Q: What does PBEsol give for TaLaP<sub>2</sub>Cl<sub>2</sub> (#166) (at 6 GPa) (remark: doubtful: it relaxed to a cell whose proportions differ from the given one's by over 8%)?
A: The average volume per atom is 19.8 Å3/atom.

Task: estimate the PBE result for Ga3As2Sb (Imm2) (-2% biaxial strain in the (100) plane).
Answer: average volume per atom 25.0 Å3/atom

Task: estimate the PBEsol result for Ge<sub>4</sub>SSe<sub>3</sub> (#123).
Answer: average volume per atom 20.9 Å3/atom

Q: What does MACE-MPA-0+D3(BJ) (machine-learned potential) give for layered perovskite Ta<sub>2</sub>SrLi<sub>2</sub>O<sub>7</sub> (#139)?
A: The average volume per atom is 12.0 Å3/atom.
As measured, it has a volume of 11.83 Å³/atom (diffraction).

Task: estimate the PET-MAD-S 1.6 (machine-learned potential) result for InBNSb (#160).
Answer: average volume per atom 17.4 Å3/atom

Task: estimate the SCAN result for HfGeSiO<sub>6</sub> (#3).
Answer: average volume per atom 17.9 Å3/atom

Q: What does SevenNet-0 (machine-learned potential) give for TiSi<sub>3</sub>C<sub>4</sub> (#156)?
A: The average volume per atom is 11.0 Å3/atom.

Task: estimate the PBEsol result for orthorhombic PtSi (Pnma) (-1% uniaxial strain along [010]).
Answer: average volume per atom 14.8 Å3/atom
Experiment gives unstrained PtSi (Pnma) a volume of 14.95 Å³/atom (diffraction).

Task: estimate the PET-MAD-S 1.6 (machine-learned potential) result for TaSbO<sub>5</sub> (#10) (+1.2% biaxial strain in the (001) plane).
Answer: average volume per atom 12.5 Å3/atom

Task: estimate the SevenNet-l3i5 (machine-learned potential) result for Ru<sub>2</sub>LaKO<sub>6</sub> (#123).
Answer: average volume per atom 12.7 Å3/atom

Q: What does PBEsol+D3 give for 4H-SiC (#186) (+3% biaxial strain in the (0001) plane)?
A: The average volume per atom is 10.9 Å3/atom.
As measured, unstrained SiC (R3m) has a volume of 10.33 Å³/atom (diffraction).

Q: What does optB88-vdW give for HgS (#152) (at 4 GPa)?
A: The average volume per atom is 20.7 Å3/atom.
As measured, HgS (P3221) at ambient pressure has a volume of 23.55 Å³/atom (diffraction).